First-principles data

RaV₂F₆ (P6₃/mmc), transition: Néel
functional: r²SCAN linear response
θCW (linear response): -789 K
linear-response magnon bandwidth W: 102 meV
spin-wave velocity (linear response): 36.7 km s⁻¹

InSiI₅ (P-1)
functional: r²SCAN+rVV10
mass density: 4.31 g/cm^3
formation energy ΔEcp relative to the most competing phases: 65 meV atom⁻¹
energy of cohesion: 2.54 eV atom⁻¹

ThOsC₆ (P6/mmm)
functional: r²SCAN+rVV10
formation enthalpy: -0.06 eV atom⁻¹

SrCuScSe₃ (Cmcm)
functional: HSEsol
net magnetic moment μ: 0.00 μB per atom

antifluorite Rb2Se (Fm-3m)
functional: GGA-PBE
atomic volume: 44.6 Å^3/atom
measured: volume = 42.97 Å³/atom (diffraction)

Ca(NH₂)₂ (I4₁/amd)
functional: DD-RSH-CAM
calculated energy by which the lowest direct gap exceeds the band gap with the DD-RSH-CAM functional: 0.18 eV

Zr₃I₅Cl (C2/m)
functional: r²SCAN+rVV10
mass density: 5.70 g/cm^3
formation energy ΔEcp relative to the most competing phases: 15 meV atom⁻¹
energy of cohesion: 4.14 eV atom⁻¹

PaSiN₃ (Pnma)
functional: r²SCAN
atomic volume: 10.2 Å^3/atom

Na₂MgSe₂ (Ibam)
functional: HSE
formation enthalpy: -1.27 eV atom⁻¹

Ni₂NbTe₂ (Pnma)
functional: r²SCAN+rVV10
atomic volume: 19.9 Å^3/atom

As2S3 (Cm)
functional: HSE
calculated VBM–CBM gap: 2.14 eV
measured: As2S3 (amorphous): optical gap = 2.26 eV (298 K, photon energy where absorption coefficient is 100 cm-1)

CePdP (P63/mmc)
functional: r²SCAN
atomic volume: 20.5 Å^3/atom

ThI3F (C2/m)
functional: r²SCAN+rVV10
calculated VBM–CBM gap: 2.38 eV

layered perovskite K₂MnF₄
functional: r²SCAN+U+rVV10
net magnetic moment μ: 0.00 μB per atom

KBF4 (I-4)
functional: r²SCAN
mass density: 2.63 g/cm^3
energy of cohesion: 4.98 eV atom⁻¹
measured: KBF4 (Pnma): density = 2.5 g/cm³ (printed as relative density)

Sr₄SiI₄ (C2/m)
functional: HSE
calculated VBM–CBM gap: 0.79 eV